Simulation summary

zinc-blende CdSe (F-43m) by LAK -> B0 49 GPa [expt.: CdSe (wurtzite, P63mc): bulk modulus 53 GPa]